As measured, NaNO2 (Imm2) has a bulk modulus of 21.9 GPa (single crystal, diamond-anvil single-crystal XRD). Within DFT-r2SCAN, NaNO2 (Imm2) is found to have a bulk modulus B_0 of 31 GPa.
As measured, MoN (P63mc) has a bulk modulus of 345 GPa (powder, synchrotron X-ray diffraction in a diamond anvil cell). delta-MoN (P63mc) was studied in OFR2, where its bulk modulus B_0 equals 348 GPa.
Measurements on YAlO3 (Pnma) find a bulk modulus of 192 GPa (isothermal equation of state from diffraction to 8.8 GPa). YAP (YAlO3) was studied in PET-OMAD, Reuss's bound at 300 K, on a structure that the potential relaxed and DFT didn't, where its bulk modulus B_0 equals 190 GPa.
Experimentally, WB2 (P63/mmc) has a bulk modulus of 349 GPa (powder, ultrasonic). hP12-WB2 (P63/mmc) was studied in rVV10, where its bulk modulus B_0 equals 317 GPa.
Within AM05, Ca2CuO3 (Immm) is found to have a bulk modulus B_0 of 119 GPa.
As measured, AlSb (F-43m) has a bulk modulus of 58 GPa (zincblende). Within DFT-PBE, B3 AlSb is found to have a bulk modulus B_0 of 49 GPa.
When V (Im-3m) is measured, the bulk modulus is 155.6 GPa (bcc, 298 K, derived from single-crystal elastic constants). V (Im-3m) was studied in BEEF-vdW, where its bulk modulus B_0 equals 183 GPa.
In the lab, LiCl (Fm-3m) shows a bulk modulus of 31.5 GPa (single crystal, 298 K, single-crystal elastic constants). Within PET-MAD, Reuss's bound at 300 K, on a structure that the potential relaxed and DFT didn't, rock-salt LiCl (Fm-3m) is found to have a bulk modulus B_0 of 31 GPa.
Experiment gives PrRu4P12 (Im-3) a bulk modulus of 207 GPa (give or take 12, at room temperature, by x-ray diffraction under pressure, on a powder). PrRu4P12 (Im-3) was studied in DFT-PBEsol, where its bulk modulus B_0 equals 180 GPa.
Experiment gives CsPbCl3 (Pm-3m) a bulk modulus of 20.5 GPa (cubic perovskite, 323 K, adiabatic, from single-crystal constants, pulse ultrasonic elastic constants). cubic CsPbCl3 (Pm-3m) was studied in RPBE, where its bulk modulus B_0 equals 18 GPa.
When Bi2Se3 (R-3m) is measured, the bulk modulus is 32.9 GPa (powder, equation-of-state fit). Within r2SCAN0, Reuss's bound, as under hydrostatic pressure, rhombohedral Bi2Se3 is found to have a bulk modulus B_0 of 21 GPa.
As measured, CaO (Fm-3m) has a bulk modulus of 114 GPa (rocksalt, adiabatic). Within DFT-PBE, lime (CaO) is found to have a bulk modulus B_0 of 105 GPa.